Calculated properties

[DFT (PBEsol)] TaSbO₅ (space group I4mm), pressurized to 10 GPa: lattice constant a = 5.267 Å, c lattice constant = 8.660 Å, calculated density = 5.290 g/cm^3, average distance from each atom to its closest neighbor = 1.862 Å, shortest Ta–neighbor distance in the first coordination shell = 1.804 Å, maximum distance from Ta to its first-shell neighbors = 1.895 Å
[DFT (PBE)] NiHfO3 (space group R-3): lattice constant a = 5.341 Å, c lattice constant = 13.99 Å, calculated density = 8.222 g/cm^3, average distance from each atom to its closest neighbor = 2.051 Å
[DFT (PBE)] ScCrGe (space group Pnma): lattice constant a = 6.705 Å, lattice parameter b = 3.825 Å, c lattice constant = 7.889 Å
[DFT (PBE)] hexagonal YAlO₃, (112̄0)-plane biaxial strain: +3%: lattice constant a = 3.532 Å, c lattice constant = 11.81 Å, calculated density = 4.394 g/cm^3, average distance from each atom to its closest neighbor = 1.967 Å, shortest O–neighbor distance in the first coordination shell = 1.862 Å, maximum distance from O to its first-shell neighbors = 2.084 Å; vs experiment: unstrained YAlO3 (P63/mmc): a = 3.68, c = 10.52 Å (diffraction); unstrained YAlO3 (orthorhombic perovskite, Pnma): density = 5.35 g/cm³
[r2SCAN meta-GGA] SnGe₂Se₃ (space group P4/mmm): lattice constant a = 4.079 Å, c lattice constant = 17.29 Å, calculated density = 5.782 g/cm^3, average distance from each atom to its closest neighbor = 2.820 Å
[r2SCAN meta-GGA] Mg7ZnO8 (space group P2/m): lattice constant a = 5.150 Å, lattice parameter b = 2.975 Å, c lattice constant = 9.862 Å, calculated density = 4.057 g/cm^3, average distance from each atom to its closest neighbor = 2.095 Å, lattice angle β of the conventional cell = 100.0 degrees
[DFT (PBE)] ferroelectric LiNbO₃: lattice constant a = 5.189 Å, c lattice constant = 14.01 Å, calculated density = 4.507 g/cm^3, average distance from each atom to its closest neighbor = 1.925 Å, shortest O–neighbor distance in the first coordination shell = 1.886 Å, maximum distance from O to its first-shell neighbors = 2.266 Å; vs experiment: a = 5.147, c = 13.856 Å (trigonal R3c, 298 K), density = 4.7 g/cm³ (single crystal, Li-deficient)
[DFT (PBEsol)] MgZnSi₂N₄ (space group Pc), pressurized to 5 GPa: lattice constant a = 4.971 Å, lattice parameter b = 5.209 Å, c lattice constant = 8.017 Å, calculated density = 4.110 g/cm^3, average distance from each atom to its closest neighbor = 1.807 Å, shortest N–neighbor distance in the first coordination shell = 1.726 Å
[DFT-LDA] CoZnO₂ (space group P3m1), (0001)-plane biaxial strain: -1% (remark: not the ground state): lattice constant a = 3.110 Å, c lattice constant = 5.195 Å, calculated density = 5.966 g/cm^3, average distance from each atom to its closest neighbor = 1.905 Å, shortest Co–neighbor distance in the first coordination shell = 1.891 Å, maximum distance from Co to its first-shell neighbors = 1.948 Å
[DFT (PBEsol)] VO₂(R): lattice constant a = 4.537 Å, c lattice constant = 2.804 Å, calculated density = 4.771 g/cm^3, average distance from each atom to its closest neighbor = 1.905 Å; vs experiment: a = 4.551, c = 2.851 Å (rutile, 346 K), density = 4.65 g/cm³ (C4 (rutile type))
[DFT (PBEsol)] SrCuZnGe2 (space group I-4m2): lattice constant a = 4.216 Å, c lattice constant = 10.47 Å, calculated density = 6.459 g/cm^3, average distance from each atom to its closest neighbor = 2.651 Å, shortest Cu–neighbor distance in the first coordination shell = 2.505 Å, maximum distance from Cu to its first-shell neighbors = 2.505 Å
[PBE+U] Mn3VTaO9 (space group P21): lattice constant a = 5.026 Å, lattice parameter b = 5.334 Å, c lattice constant = 12.09 Å, lattice angle β of the conventional cell = 99.20 degrees